Calculations on ClEu4F7 in P-43m, no. 215 with PBEsol yield a density of 6.248 g/cm³, a mean distance to the nearest neighbour of 2.519 Å, a lattice constant a of 5.909 Å, a mean distance from F to its 4 nearest neighbours of 2.543 Å and a mean distance from Cl to its 4 nearest neighbours of 2.683 Å.

With PBEsol, we obtain for a Co3Ga(0001) slab in P6_3/mmc, no. 194 (8.1 Å slab) a magnetic moment of 1.1 μB/atom.

With PBE+D3(BJ), we obtain for ReS4Ta in Pm, no. 6 a lattice constant a of 5.507 Å, a lattice constant b of 3.183 Å, a lattice constant c of 6.305 Å, a density of 7.800 g/cm³, a mean distance to the nearest neighbour of 2.401 Å and a mean distance from Re to its 6 nearest neighbours of 2.396 Å.

Calculations on CuAl2-type NiTa2 with PBE yield a volume of 16 Å³/atom. As measured, it has a volume of 15.69 Å³/atom (diffraction).

With HSE06@PBE, we obtain for a wurtzite MgTe(10-10) slab (4.0 Å slab) an electron affinity of 2.6 eV.

With r2SCAN, we obtain for boron at the carbon position (site 1 of 2) in C3HfTa2 in Immm, no. 71 (-1.5% (001) biaxial strain ({110} of the parent cubic lattice), 1 out of 15 replaced) a substitution energy of 0.6 eV.

With MACE-MPA-0 (machine-learned potential), we obtain for Al2As5Ga2In2Sb in C2, no. 5 a formation energy of -0.3 eV/atom.

Calculations on Sb substituting for W in WMoS4 in P-6m2 (1 in 4) with r2SCAN+D3(BJ) yield a substitution energy of 5.7 eV.

Calculations on a neutral Sc vacancy (site 2 of 3) in InScN2 in Cm (36-atom cell, from the pure elements) with PBEsol yield a formation energy of 10.4 eV.

Calculations on a neutral selenium vacancy in ordered Ti0.5Zr0.5SSe in P-3m1, no. 164 (supercell size: 24 atoms, reference: pure elements) with r2SCAN+rVV10 yield a formation energy of 3.4 eV.

Calculations on ordered SnSe1.25S0.75 in P1, no. 1 with LDA yield a formation energy of -0.3 eV/atom.

With PBEsol, we obtain for platinum at the hafnium position in a sheet of HfSe2 (sublattice concentration 1/12) an ionization potential of 5.4 eV.

With PBE+D3, we obtain for a CaHgSb(10-10) slab in P-62m, no. 189 (6.9 Å slab) a calculated band gap of 0.0 eV.

With PBE, we obtain for a slab model of the (0001) surface of Ag (film thickness ~14 Å) a calculated band gap of 0.0 eV.

Calculations on a neutral germanium-on-silicon antisite in C3GeSi4 in P-43m, no. 215 (supercell size: 32 atoms, reference: pure elements) with PBEsol yield a formation energy of 0.8 eV.

Calculations on hafnium at the zirconium position in N3Ti2Zr in P-3m1, no. 164 (sublattice concentration 1/4) with MACE-MPA-0 (machine-learned potential) yield a substitution energy of -0.3 eV.

Calculations on the neutral nitrogen self-interstitial in Ge3Hf3N8 in R3, no. 146 (periodic cell with 28 atoms) with PBEsol yield a net spin moment of the cell of 1 μB and a largest spin moment on one atom of 0.272 μB.

Calculations on C substituting for P in GaAlPSb in R3m (1 in 7) with PBEsol yield a density of states within about 0.4 eV of the Fermi level of 0.119 states/eV per atom.

With revPBE+D3(BJ), we obtain for Ag2Li2OS in Immm, no. 71 a calculated band gap of 1.2 eV.

Calculations on ordered Sn0.5Ge0.5O2 in Pnc2, no. 30 with SevenNet-0 (machine-learned potential) yield an energy of mixing from SnO2 and GeO2 in the Pbcn structure of 31.35 meV/atom.

With HSE06@PBE, we obtain for a slab model of the (0001) surface of Rh2S3 (film thickness ~8 Å) an ionization potential of 5.6 eV.

Calculations on a Ga2InO6Sc(10-10) slab in P-3m1, no. 164 (8.6 Å slab) with PBE yield an ionization potential of 6.4 eV.

Calculations on a pyrite-type O2Sn(001) slab (7.7 Å slab) with PBE+D3 yield a surface energy of 1.7 J/m2.

With optB88-vdW, we obtain for aluminum at the silicon position (site 1 of 2) in ordered Ge0.25Si0.75O2 in C2, no. 5 (sublattice concentration 1/6) a calculated widest gap near the Fermi level of 4.569 eV and a calculated gap between filled and empty levels of 0.018 eV.

With vdW-DF-cx, we obtain for a slab model of the (10-10) surface of GaN (≈11 Å thick, Ga → In substitution at the outermost Ga sites) a calculated band gap of 0.4 eV.

With PBEsol, we obtain for Au7Cs4Sn2 in R-3m, no. 166 a density of states within about 0.4 eV of the Fermi level of 0.265 states/eV per atom.

With r2SCAN, we obtain for a nanosheet of HfTe2 in P-3m1, no. 164 (layer count 1) (remark: doubtful: it includes the strain energy of another functional's geometry) a formation energy of -1.0 eV/atom.

With revPBE, we obtain for a wurtzite AlAs(10-10) slab (6.9 Å slab) an electron affinity of 3.6 eV. When AlAs (zincblende, F-43m) is measured, the electron affinity is 3.5 eV (298 K).

Calculations on iron at the molybdenum position in ordered W0.5Mo0.5Te2 in P-6m2, no. 187 (sublattice concentration 1/4) with rev-vdW-DF2 yield a calculated gap between filled and empty levels of 0.000 eV.

With PBEsol, we obtain for a CN2NbTa2(010) slab in Amm2, no. 38 (4.6 Å slab) a density of states within about 0.2 eV of the Fermi level of 1.112 states/eV per atom.

With PBEsol, we obtain for a wurtzite Si0.5Ge0.5(10-10) slab in P6_3mc, no. 186 (H-terminated 13.5 Å slab) a distance between the film's outermost nuclei other than H of 11.22 Å and a shortest distance between two atoms other than H of 2.391 Å.

Calculations on zinc at the aluminum position (site 2 of 2) in ordered Sc0.4In0.2Al0.4N in R3m, no. 160 (sublattice concentration 1/8) with LDA yield a net spin moment of the cell of 0.988 μB and a largest spin moment on one atom of 0.144 μB.